Relaxed structures from a DFT study of interstitial B in ZrO2 (Pca21)

They can include metastable forms and reference structures, such as a clean host or a free molecule. Learned potentials proposed many of the starting structures, and made any amorphous part.

A periodic cell (BO64Zr32, charge +1), relaxed in r2SCAN with forces of up to 0.21 eV/Å left:
97
Lattice="10.5722 0 0 5.2861 -10.1442 0 5.2861 0 -10.1948" pbc="T T T"
Zr 18.697 -6.238 -10.183
Zr 13.437 -6.062 -10.176
Zr 16.053 -3.856 -10.181
Zr 13.343 -1.186 -10.164
Zr 10.683 -9.014 -10.109
Zr 16.096 -8.871 -10.093
Zr 8.04 -1.186 -10.069
O 14.735 -10.05 -8.861
O 19.904 -9.964 -8.864
O 17.283 -5.292 -8.921
O 11.993 -5.239 -8.907
O 9.369 -4.893 -8.913
O 14.616 -4.846 -8.909
O 12.043 -0.149 -8.892
O 6.557 -0.447 -8.789
O 11.278 -7.984 -8.392
O 8.654 -7.271 -8.369
O 13.951 -7.276 -8.443
O 11.283 -2.873 -8.407
O 16.607 -7.954 -8.281
O 5.948 -2.992 -8.282
O 8.625 -2.23 -8.34
O 13.893 -2.2 -8.349
Zr 13.032 -9.034 -7.784
Zr 18.382 -8.966 -7.588
Zr 10.417 -6.266 -7.641
Zr 15.674 -6.251 -7.649
Zr 7.755 -3.926 -7.627
Zr 13.032 -3.889 -7.615
Zr 5.081 -1.252 -7.581
Zr 10.445 -1.216 -7.598
O 14.413 -9.964 -6.375
O 6.513 -5.317 -6.363
O 11.773 -5.255 -6.356
O 9.154 -4.904 -6.361
O 14.421 -4.906 -6.367
O 11.79 -0.192 -6.368
O 9.149 -9.997 -6.305
O 6.499 -0.203 -6.328
O 12.482 -7.942 -5.872
O 9.841 -7.298 -5.854
O 15.135 -7.262 -5.838
O 7.212 -2.915 -5.794
O 12.471 -2.879 -5.822
O 9.848 -2.198 -5.795
O 7.238 -8.015 -5.717
O 4.551 -2.236 -5.748
Zr 10.764 -8.96 -5.098
Zr 15.954 -8.983 -5.144
Zr 8.1 -6.267 -5.1
Zr 13.354 -6.291 -5.097
Zr 5.446 -3.949 -5.114
Zr 10.713 -3.899 -5.075
Zr 8.071 -1.18 -5.109
Zr 13.365 -1.222 -5.074
O 11.932 -0.23 -3.864
O 14.619 -9.948 -3.803
O 6.703 -5.27 -3.813
O 11.991 -5.253 -3.813
O 9.346 -4.893 -3.809
O 14.631 -4.88 -3.806
O 6.709 -0.196 -3.792
O 9.345 -9.958 -3.738
O 5.972 -7.94 -3.311
O 11.297 -7.932 -3.284
O 13.919 -7.261 -3.261
O 8.672 -7.249 -3.284
O 5.989 -2.896 -3.29
O 8.628 -2.185 -3.259
O 11.27 -2.884 -3.244
O 3.335 -2.168 -3.228
Zr 7.699 -8.938 -2.79
Zr 7.769 -3.887 -2.576
Zr 5.164 -1.256 -2.569
Zr 13.038 -8.962 -2.531
Zr 5.112 -6.246 -2.542
Zr 10.441 -6.245 -2.534
Zr 13.041 -3.888 -2.543
Zr 10.378 -1.187 -2.529
O 6.524 -5.235 -1.26
O 11.824 -5.236 -1.267
O 3.885 -4.862 -1.259
O 9.182 -4.792 -1.276
O 1.198 -0.102 -1.297
O 14.368 -9.981 -1.241
O 6.383 -0.118 -1.25
O 8.924 -9.548 -1.047
O 7.302 -7.831 -0.861
O 7.176 -2.841 -0.766
O 12.523 -7.932 -0.699
O 4.613 -7.292 -0.729
O 1.92 -2.854 -0.701
O 9.868 -2.157 -0.672
O 4.536 -2.094 -0.734
O 9.921 -7.143 -0.649
B 7.943 -8.878 -0.224
Zr 5.428 -3.845 -0.011
